First-principles data

Ti5GeSi2 (space group #69), point defect Ge_Ti[0] (14-fold site), 32-atom simulation cell, with respect to the elemental phases by r2SCAN+SOC (remark: doubtful: it includes the strain energy of another functional's geometry) => formation energy E_f 1.97 eV
AgAuRhY (space group #47), point defect Cd_Ag, sublattice concentration 1/8 by hybrid DFT (HSE06) => near-Fermi-level density of states (DOS, window half-width ≈ 0.4 eV) 0.250 states/eV per atom
Cs2Li3GaO4 (space group Ibam), Na substituting for Li (site 2 of 2), 1 in 12 by vdW-DF-cx (remark: doubtful: it includes the strain energy of another functional's geometry) => substitution energy 1.12 eV
Nb3Hf2VGeSi2 (space group Amm2) by DFT (PBEsol) => near-Fermi-level density of states (DOS, window half-width ≈ 0.4 eV) 0.661 states/eV per atom, ΔH_mix relative to Nb3Hf3GeSi2 (P-62m) and Nb3V3GeSi2 (P-62m) 10.69 meV atom⁻¹
Ti2Te3 (space group #148), point defect P_Te, sublattice concentration 1/18 by DFT (PBEsol) => substitution energy 0.04 eV
RuCs4O4 (space group #87) by DFT (PBEsol) (remark: not the ground state) => magnetization M 0.22 Bohr magnetons per atom
ordered CsBr0.6I0.4 (space group #12), point defect V_Br[0] (5-fold site), 30-atom simulation cell, with respect to the elemental phases by r2SCAN+D3(BJ)-ATM (remark: doubtful: it includes the strain energy of another functional's geometry) => formation energy E_f 4.45 eV
Zr5Ga3 (space group I4/mcm) by DFT-LDA (remark: doubtful: it includes the strain energy of another functional's geometry) => E_f -0.56 eV per atom
Cs2BaCd2O4 (space group C2/m), (010) surface, 5.9 Å film by DFT (r2SCAN) => valence band maximum below the vacuum level 3.72 eV
IrSc2Mg (space group #225), point defect Hf_Sc, sublattice concentration 1/16 by SevenNet-0 (machine-learned potential) => substitution energy 0.20 eV
AlGaPdRu (space group #216) by hybrid DFT (HSE06) => ν_VRH 0.318
Mo2TaTi (space group #99), (110) surface, 6.7 Å thick film by HISS => E_vac − EF 4.78 eV
TaB2 (space group #164), point defect Mg_Ta, sublattice concentration 1/18 by DFT (r2SCAN) => substitution energy 0.29 eV
V2TiWO8 (space group #65) by optB86b-vdW => near-Fermi-level density of states (DOS, window half-width ≈ 0.4 eV) 0.482 states/eV per atom, spin polarization P close to the Fermi level 71.36 %, highest spin magnetic moment among all atomic sites 1.539 Bohr magnetons
TaNa2CsSeS3 (space group #8) by hybrid DFT (HSE06) => E_f -1.27 eV per atom
ScHfIr2 (space group P4/mmm) by DFT (PBEsol) => E_f -0.94 eV per atom
Ga2Al2NP3 (space group Pm), As substituting for N (next to 2 Al and 2 Ga), 1 in 4 by DFT (r2SCAN) => lattice parameter along the a axis 7.509 Å, length of lattice vector b 3.760 Å, unit cell dimension c 10.47 Å, average distance from the dopant site to its 4 nearest neighbors 2.423 Å, volume change per atom 4.400 %
CoRaO6At (space group #149), point defect At_i[0], 27 atoms per supercell by DFT (r2SCAN) => largest atomic shift in the host crystal 0.362 Å
Sr6S5Se (space group #12) by DFT-LDA (remark: doubtful: it includes the strain energy of another functional's geometry) => E_f -2.42 eV per atom
NiCo2Fe2 (space group #107), (100) surface, 4.9 Å thick film by HSEsol (remark: doubtful: the run may have ended in a false, metastable or unconverged electronic or spin state) => E_vac − EF 4.25 eV
MnCa2Br6 (space group #12), isolated sheet, 2-layer stack by rVV10 => magnetization M 0.56 Bohr magnetons per atom
ZrAuInTe3 (space group #11), (010) surface, 4.1 Å thick film by hybrid DFT (HSE06) => EA 4.01 eV
PtFe2 (space group #141), (001) surface, 5.6 Å thick film by DFT (PBEsol) => E_vac − EF 5.02 eV
tetragonal TiSrO3 (space group #140), point defect Si_O (4-fold site), sublattice concentration 1/24 by hybrid DFT (HSE06) => theoretical widest gap in the density of states around EF 1.550 eV, theoretical HOMO-LUMO gap 1.550 eV, net spin magnetic moment per cell 2 Bohr magnetons, highest spin magnetic moment among all atomic sites 0.663 Bohr magnetons; vs measured: undoped TiSrO3 (I4/mcm): band gap 3.2 eV (single crystal, 4.2 K, spectroscopic ellipsometry)
Ir6TiMg5, film, in (001) orientation,, around 13 Å thick, {110} surface in the parent cubic setting, substitutional Zn on the outermost Mg sites by DFT (PBEsol) => E_vac − EF 4.46 eV
Zn6IrCa2 (space group #164) by DFT (r2SCAN) => E_f -0.33 eV per atom
Al5ScN6 (space group #157) by MACE-MPA-0 (machine-learned potential) => elastic stiffness constant C44 91.33 GPa, ν_VRH 0.266, longitudinal acoustic velocity (polycrystalline average) 9.338 km/s, polycrystalline transverse sound velocity 5.276 km/s, Debye temperature (elastic) 781.0 K
Hf6PtGe2 (space group P31m), Au substituting for Pt, 1 in 6 by hybrid DFT (HSE06) => near-Fermi-level density of states (DOS, window half-width ≈ 0.4 eV) 0.596 states/eV per atom
PbBi2TeSe3 (space group P2/m) by hybrid DFT (HSE06) (remark: doubtful: it includes the strain energy of another functional's geometry) => ΔH_mix relative to PbBi2Te4 (R-3m) and PbBi2Se4 (R-3m) -13.04 meV atom⁻¹
Zn2Pd3Ti (space group #123), (110) surface, 8.1 Å thick film by DFT (r2SCAN) => near-Fermi-level density of states (DOS, window half-width ≈ 0.2 eV) 0.553 states/eV per atom, spin polarization P close to the Fermi level 10.04 %, highest spin magnetic moment among all atomic sites 1.044 Bohr magnetons
Pt2IrY3Mg3 (space group #189), (10-10) surface, 6.3 Å thick film by DFT (r2SCAN) => E_vac − EF 3.28 eV
ordered LaRuGe0.5Si0.5 (space group #99), point defect Al_Si, sublattice concentration 1/4 by hybrid DFT (HSE06) => near-Fermi-level density of states (DOS, window half-width ≈ 0.4 eV) 0.587 states/eV per atom